Simulation summary

With r2SCAN+SOC, we obtain for Rh (R-3m, No. 166) a mean atomic volume of 14 A^3/atom. In the lab, Rh (Fm-3m) shows a volume of 13.75 Å³/atom (diffraction).
Calculations on HfTi2Ga2 (P4/mbm) with GGA-PBEsol yield a N(E) within ~0.2 eV of E_F of 0.975 states/eV per atom.
With r2SCAN+rVV10, we obtain for substitutional F on the O site (F_O) in a sheet of Pb2CdO2I2 (sublattice concentration 1/10) a WF of 2.8 eV.
Calculations on a (110)-oriented RbK2P surface (Fm-3m, No. 225) (11.2 Å thick film) with GGA-PBEsol yield a theoretical VBM–CBM gap of 0.3 eV.
Calculations on CaPdIn5 (P4/mmm, No. 123) with r2SCAN+SOC yield a N(E) within ~0.4 eV of E_F of 0.331 states/eV per atom.
With OFR2, we obtain for a neutral vacant Ba site (Va_Ba) (site 1 of 2) in Ba3Sc2ZrO9 (P-3m1, No. 164) (30-atom simulation cell, with respect to the elemental phases) (remark: doubtful: it includes the strain energy of another functional's geometry) a formation energy E_f of 9.6 eV.
With r²SCAN, we obtain for substitutional As on the Se site (As_Se) (next to 1 Cd and 3 Zn) in Cd3Zn2S2Se3 (Cm, No. 8) (sublattice concentration 1/9) a lattice parameter a of 7.118 Å, a unit-cell parameter b of 4.110 Å, a unit-cell edge length c of 17.18 Å, a mean dopant–neighbour distance over the 4 closest atoms of 2.469 Å and a relative variation of the volume per atom of -0.206 %.
Calculations on Mg4BiSbP2O12 (Amm2) with MACE-MPA-0 (machine-learned potential) yield a formation energy per atom of -2.5 eV atom⁻¹.